| Compound | Symmetry | Functional | Result | lab value |
|---|---|---|---|---|
| Fr2VOF4·H2O | C2/c | r2SCAN+U | on-site magnetic moment m_V 0.74 μB | - |
| K₂ScNpS₄ | P2/m, no. 10 | r2SCAN+rVV10 | on-site magnetic moment m_Sc 0.05 μB; on-site magnetic moment m_Np 3.58 μB | - |
| Rb₄LiCe₃S₈ | R3̄m, no. 166 | r2SCAN+rVV10 | on-site magnetic moment m_Ce 0.39 μB | - |
| Fr₂KNiF₆ | I4/mmm, no. 139 | r2SCAN+U | on-site magnetic moment m_Ni 0.91 μB | - |
| ytterbium stannate | Fd3̄m, no. 227 | DFT (r2SCAN) | on-site magnetic moment m_Yb 0.90 μB | ordered moment 1.1 μB (for Yb, at 0.052 K, by neutron diffraction, on a powder) |
| Cr4AuGaC2 | P-6m2 | DFT (r2SCAN) | on-site magnetic moment m_Au 0.08 μB; on-site magnetic moment m_Ga 0.09 μB | - |
| Rb3AmP2S8 | P21 | r2SCAN+rVV10 | on-site magnetic moment m_Am 5.90 μB | - |
| Eu3AsBr3 | Pm-3m | r2SCAN+rVV10 | on-site magnetic moment m_Eu 6.86 μB; on-site magnetic moment m_As -0.13 μB | - |